Computed values

cubic NiFe4Cr in No. 216 by GGA-PBEsol (remark: doubtful) → net moment 0.94 μB/atom
tetragonal Ir2SmGe2 in No. 139 by TM (remark: doubtful: the cell isn't fully relaxed) → net moment 1.13 μB/atom
DyCu3Ga2 in P6/mmm by GGA-PBEsol → net moment 0.80 μB/atom
tetragonal Al2NiPtCo2 in No. 99 by HSE (remark: doubtful: the cell isn't fully relaxed) → net moment 0.54 μB/atom
hexagonal SnMn3Ge2 in No. 191 by optB86b-vdW → net moment 0.94 μB/atom
orthorhombic Co4Y2SiGeAs2 in No. 38 by r2SCAN+rVV10 → net moment 0.30 μB/atom
V2Co3 in I4/mmm by GGA-PBEsol (remark: doubtful) → net moment 0.36 μB/atom
Heusler GaMnCo2 in No. 225, -2% (111) biaxial strain by N12 → net moment 1.01 μB/atom; vs lab value: unstrained GaMnCo2 (L21 full Heusler (Cu2MnAl type), Fm-3m): saturation moment per atom 1.012 μB (magnetometry)
tetragonal Co2VTiSb2 in No. 115 by GGA-PBEsol → net moment 0.17 μB/atom
orthorhombic MnBa2O3 in No. 71, in the Sr2MnO3 lattice by r2SCAN+rVV10 → net moment 0.54 μB/atom
cubic NiF3 in No. 221 by r2SCAN+SOC → net moment 0.25 μB/atom
tetragonal Pd4Mn4Ge in No. 139, in the Ag4Pd4Ge lattice by WC → net moment 1.85 μB/atom
tetragonal Pd4Cr in No. 87 by DFT-LDA (remark: not the ground state) → net moment 0.60 μB/atom
TaCoSn in F-43m, on the lattice of VCoSn by DFT-LDA → net moment 0.00 μB/atom
cubic Co2Si in No. 225 by r2SCAN+SOC (remark: doubtful) → net moment 0.27 μB/atom
tetragonal VNbF6 in No. 139, +4.5% (001) biaxial strain by v2-sregTM → net moment 0.00 μB/atom
tetragonal CuIn2O4 in No. 130, in the Bi2CuO4 lattice by HSE → net moment 0.14 μB/atom
orthorhombic CrCuCoS4 in No. 16 by r2SCAN+rVV10 (remark: doubtful) → net moment 0.29 μB/atom
L12 PdNi3 by r²SCAN → net moment 0.69 μB/atom; vs lab value: Ni0.75Pd0.25 (alloy, Fm-3m): saturation moment per atom 0.59 μB
cubic InNiPdCd in No. 216, in the MgPdNiIn lattice by r²SCAN → net moment 0.00 μB/atom
monoclinic FeCaOTe in No. 11 by HSE → net moment 0.00 μB/atom
trigonal AgRu in No. 156 by GGA-PBEsol → net moment 0.05 μB/atom
monoclinic InCrAg2O4 in No. 12 by PBEsol+SOC (remark: not the ground state) → net moment 0.00 μB/atom
IrPdO4 in Cmmm, +2.25% biaxial strain in the (001) plane by AM05 → net moment 0.00 μB/atom
1T-VTe2 in No. 164, applied [1-100]–[11-20] shear of +4.5% by HSE12s → net moment 0.56 μB/atom
tetragonal GaMnGe in No. 129, -3.6% (100) biaxial strain by DFT-LDA → net moment 0.55 μB/atom; vs lab value: unstrained GaMnGe (P4/nmm): net moment 0.553 μB/atom (at 4.2 K, from the saturation magnetisation)
hexagonal GaCuMn in No. 194 by AM05 → net moment 1.03 μB/atom
PtNi2Ga in I-4m2 by DFT-LDA → net moment 0.00 μB/atom
hexagonal MnO in No. 186, in the CdO lattice by GGA-PBEsol → net moment 2.50 μB/atom
tetragonal V2SiO5 in No. 141, -3% [001] uniaxial strain by HSE → net moment 0.50 μB/atom
rhombohedral ErCsS2 in No. 166, +2.4% (0001) biaxial strain, out-of-plane dimension fixed by GGA-PBEsol → net moment 0.75 μB/atom
ilmenite IrMnO3 by vdW-DF2 (remark: not the ground state) → net moment 0.00 μB/atom